Calculated properties

formula; symmetry; case; method; remark; result; experiment
GeSe; -; atomically thin sheet; PBE; doubtful; cell parameter along the b axis 4.296 angstrom; -
triclinic Se5S; P1, No. 1; -; rev-vdW-DF2; -; "cell parameter along the b axis 6.477 angstrom; unit-cell parameter c 6.536 angstrom"; -
rammelsbergite (NiAs2); -; point defect Pd_Ni, 1 of 8 replaced; r2SCAN; -; "cell parameter along the b axis 5.813 angstrom; average distance from the dopant site to its 6 nearest neighbors 2.482 angstrom; change in average atomic volume 2.053 %"; -
α-NaH2N; Fddd, No. 70; -; PBEsol; -; "cell parameter along the b axis 8.998 angstrom; unit-cell parameter c 10.20 angstrom; density ρ 1.438 g cm⁻³; mean nearest-neighbor separation 1.380 angstrom; average bond length from Na to its 10 closest atoms 2.591 angstrom"; a = 8.949, b = 10.456, c = 8.061 Å (on the paper's own axes), density = 1.39 g/cm³ (298 K)
WMo2VS8; Pmm2; As substituting for S (next to 1 Mo and 2 W), 12.5% As; r²SCAN+D3(BJ); doubtful; cell parameter along the b axis 12.18 angstrom; -
orthorhombic SnO; Pmn2_1, No. 31; atomically thin sheet, 1-layer; PBE+D3(BJ); doubtful; cell parameter along the b axis 3.904 angstrom; -
GeSiO4; P21; F substituting for O (site 1 of 4), 1 in 16; PBEsol; doubtful; "cell parameter along the b axis 5.045 angstrom; change in average atomic volume 5.569 %"; -
monoclinic KN3; C2/m, No. 12; -; PBEsol; -; "cell parameter along the b axis 4.156 angstrom; unit-cell parameter c 5.898 angstrom; density ρ 1.670 g cm⁻³; mean nearest-neighbor separation 1.597 angstrom; average bond length from K to its 6 closest atoms 2.835 angstrom"; KN3 (I4/mcm): density = 2.04 g/cm³ (293 K)
orthorhombic HfWO5; Pmc2_1, No. 26; -; r2SCAN; doubtful; cell parameter along the b axis 10.51 angstrom; -
NaAgBi2Cl8; -; atomically thin sheet; PBEsol; doubtful; cell parameter along the b axis 14.29 angstrom; -
monoclinic Ag2PbO2; C2/c, No. 15; point defect N_O, dopant: N, 25%; PBE; doubtful; cell parameter along the b axis 9.235 angstrom; -
orthorhombic Pt3Ge2; Cmcm, No. 63; point defect Bi_Ge (7-fold site), dopant: Bi, 25%; PBEsol; -; "cell parameter along the b axis 12.31 angstrom; unit-cell parameter c 7.994 angstrom; average distance from the dopant site to its 7 nearest neighbors 2.765 angstrom; change in average atomic volume 6.874 %"; -
orthorhombic Pt4Ni2Si3; Amm2, No. 38; -; PBE; doubtful; cell parameter along the b axis 10.71 angstrom; -
orthorhombic PbO; Pmn2_1, No. 31; atomically thin sheet, 1-layer; rev-vdW-DF2; doubtful; cell parameter along the b axis 3.554 angstrom; -
orthorhombic Au2CuSn3; Cmc2_1, No. 36; point defect As_Sn (next to 4 Au and 2 Cu), dopant: As, 16.7%; LDA; doubtful; cell parameter along the b axis 22.18 angstrom; -
orthorhombic Mo2SeTe3; Pmm2, No. 25; point defect Sb_Te (site 1 of 3), 1 of 12 replaced; rev-vdW-DF2; doubtful; "cell parameter along the b axis 13.79 angstrom; unit-cell parameter c 5.998 angstrom; change in average atomic volume -1.048 %"; -
InGa3O6; Cm; -; PBEsol; -; "cell parameter along the b axis 3.175 angstrom; cell angle beta (conventional cell) 108.5 degrees"; -
In2GaAlO6; Cm; -; PBEsol; -; "cell parameter along the b axis 3.166 angstrom; unit-cell parameter c 5.975 angstrom"; -